Crystal	Symmetry	Case	Method	Remark	Highest optical phonon frequency at Γ [1/cm]	measured
InAlO₃	#160	-	PBE	without LO-TO splitting	632	-
ordered Ge₀.₇₅Si₀.₂₅	#160	biaxial ε∥ = -2.4%, (11-20) plane	Tersoff (force field)	without LO-TO splitting	455	-
Fe₃CoPt₂	#156	-	PET-OMat-S (machine-learned potential)	without LO-TO splitting	251	-
ordered AlTe₀.₅Se₀.₅	-	nanosheet	PBEsol+D3(BJ)	without LO-TO splitting	453	-
ZrTi3Si4	Pmmm	-	PET-MAD-S 1.6 (machine-learned potential)	without LO-TO splitting	386	-
ordered Cs₀.₂₅K₀.₇₅	#225	-	r2SCAN	without LO-TO splitting	65	-
ZrNbF₆	#225	-	SevenNet-0 (machine-learned potential)	without LO-TO splitting	487	-
MnS	Fm-3m	-	r2SCAN	not the ground state; without LO-TO splitting	174	MnS (rock salt, Fm-3m): highest zone-centre phonon 185 cm⁻¹ (infrared reflectance)
ordered AgCl₀.₆I₀.₄	#71	-	PET-OMat-S (machine-learned potential)	without LO-TO splitting	157	-
ZnHfO₃	#161	-	PBEsol	without LO-TO splitting	757	-
Y₂CdSe₄	#156	1.5 GPa	LDA	without LO-TO splitting	331	-
HfNbGe₂O₈	#115	-	MACE-MPA-0 (machine-learned potential)	without LO-TO splitting	703	-